Ga3PAs2 [Imm2]
functional: DFT-LDA
calculated smallest direct gap: 0.933 eV

trigonal NiSb2O6 [P-31m], on the lattice of NiAs2O6
functional: GGA-PBE
largest spin moment on one atom: 1.604 μB
experiment: unstrained NiSb2O6 (P42/mnm): ordered moment = 1.6 μB (for Ni, 1.5 K, neutron powder diffraction)

hexagonal Pd4GeSi [P-6m2]
functional: PET-OMat-S (machine-learned potential)
remark: without LO-TO splitting
highest zone-center phonon frequency: 288 cm-1

Pb3Si2C [I-4m2]
functional: GGA-PBE
elastic constant C33: 75.23 GPa
elastic constant C44: 34.76 GPa
Poisson's ratio (Hill average): 0.268
longitudinal speed of sound in a polycrystal: 3.469 km/s
transverse speed of sound in a polycrystal: 1.953 km/s
elastic Debye temperature: 216.4 K

Y2InN3 [I4/mmm]
functional: GGA-PBEsol
calculated smallest direct gap: 0.699 eV

B2 AlCo
functional: PET-OMat-S (machine-learned potential)
shear modulus (Hill average): 101.8 GPa
Young's modulus (Hill average): 256.1 GPa
elastic constant C11: 260.2 GPa
elastic constant C12: 133.9 GPa
elastic constant C44: 140.2 GPa
Poisson's ratio (Hill average): 0.258
experiment: Young's modulus = 294 GPa (B2)

KSrCO3F [P-6m2], -1% biaxial strain in the (0001) plane
functional: HSE06@PBE
calculated band gap: 5.89 eV
experiment: unstrained KSrCO3F (P-6m2): optical gap = 6.36 eV (single crystal, UV transmission cut-off wavelength)

ZrSiO4 [Cmmm]
functional: GGA-PBEsol
lowest optical phonon at the zone centre (negative if imaginary): 133.7 cm⁻¹
mean electronic relative permittivity: 4.588
experiment: ZrSiO4 (phase not stated): electronic permittivity = 3.8 (from refractive index squared)

monoclinic RuCoNi [Cm], +2.4% biaxial strain in the (100) plane, other dimensions held
functional: GGA-PBEsol
mean distance to the nearest neighbour: 2.528 Å
shortest distance from Ni to its first shell of neighbours: 2.542 Å
longest distance from Ni to its first shell of neighbours: 2.634 Å

MgLa2GeO6 [P4/mmm]
functional: r²SCAN
formation energy: -3.08 eV/atom

tetragonal NbO2 [I4_1/amd], +3% uniaxial strain along [001]
functional: GGA-PBEsol
volume: 11.9 Å³/atom
experiment: unstrained NbO2 (I41/a): volume = 11.68 Å³/atom (diffraction)

Ba2ZrPbO6 [Fm-3m], -3% biaxial strain in the (001) plane
functional: GGA-PBE
remark: doubtful
hole mass (harmonic mean over directions): 1.257 m_e

monoclinic TiS3 [P2_1/m]
functional: PBE+D3(BJ)
remark: doubtful: the gap is so narrow that the bands may be inverted
mean electron effective mass: 0.83 m_e

tetragonal ScAlN2 [P4/mmm], -1.6% biaxial strain in the (110) plane
functional: GGA-PBE
volume: 10.0 Å³/atom

klockmannite CuSe, -2% uniaxial strain along [0001]
functional: GGA-PBEsol
mean transverse strain: 0.295 %

monoclinic HfZr2TiO8 [Cm], +0.75% uniaxial strain along [100]
functional: GGA-PBE
lattice constant a: 11.28 Å
lattice constant b: 3.966 Å
lattice constant c: 7.902 Å
density: 5.399 g/cm³
mean distance to the nearest neighbour: 2.017 Å
shortest distance from O to its first shell of neighbours: 1.922 Å

hexagonal CoAg [P-6m2], -3.6% uniaxial strain along [11-20]
functional: GGA-PBE
density of states within about 0.2 eV of the Fermi level: 1.099 states/eV per atom
mean Fermi velocity: 3.043 10⁵ m/s
spin polarisation near the Fermi level: -74.03 %
largest spin moment on one atom: 1.796 μB

monoclinic Cu2InAlO4 [C2/m], +1% biaxial strain in the (001) plane, other dimensions held
functional: AM05
remark: doubtful
hole mass (harmonic mean over directions): 3.024 m_e

orthorhombic TaIrSi [Pnma]
functional: r²SCAN
density of states within about 0.4 eV of the Fermi level: 0.264 states/eV per atom

hexagonal In2GaAlO6 [P-6m2], +2.4% biaxial strain in the (0001) plane
functional: PBE+D3(BJ)
volume: 11.9 Å³/atom

Ta2W3CN4 [Cm]
functional: PET-MAD-S 1.6 (machine-learned potential)
volume: 10.5 Å³/atom

hexagonal BN, at 2 GPa
functional: GGA-PBEsol
calculated band gap: 3.15 eV
experiment: BN (hexagonal, P63/mmc) at ambient pressure: band gap = 5.8 eV (direct)

hexagonal BaSi2 [P6/mmm]
functional: r²SCAN
density of states within about 0.2 eV of the Fermi level: 0.594 states/eV per atom
mean Fermi velocity: 5.793 10⁵ m/s

NiAs-type MoN [P63/mmc], +1% uniaxial strain along [11-20]
functional: MACE-MPA-0 (machine-learned potential)
volume: 10.0 Å³/atom
experiment: unstrained MoN (P63mc): volume = 10.01 Å³/atom (diffraction)

tetragonal KCr4F13 [I-4]
functional: PBE+U
largest spin moment on one atom: 2.910 μB

trigonal CuInI4 [P-3m1]
functional: DFT-LDA
density of states within about 0.4 eV of the Fermi level: 0.721 states/eV per atom

cubic Mg3PbF8 [Pm-3m]
functional: PBEsol+D3
hole mass (harmonic mean over directions): 1.944 m_e

trigonal CdGe2SnO5 [P3m1]
functional: rev-vdW-DF2
calculated band gap: 0.00 eV

rock-salt RbCl [Fm-3m]
functional: r²SCAN
density: 2.780 g/cm³
mean distance to the nearest neighbour: 3.306 Å
lattice constant a: 6.611 Å
mean distance from the Cl site to its 6 nearest neighbours: 3.306 Å
experiment: density = 2.76 g/cm³ (cubic, 298 K), a = 6.592 Å (X-ray powder diffraction)

theophrastite (H2NiO2), started as P-3m1
functional: r2SCAN+rVV10
bulk modulus: 78 GPa
experiment: bulk modulus = 88 GPa

trigonal In2Ge2O5 [P-3m1]
functional: rev-vdW-DF2
mean electron effective mass: 0.18 m_e

AgSbCl4 [P3m1]
functional: PBE+D3(BJ)
lowest optical phonon at the zone centre (negative if imaginary): 18.15 cm⁻¹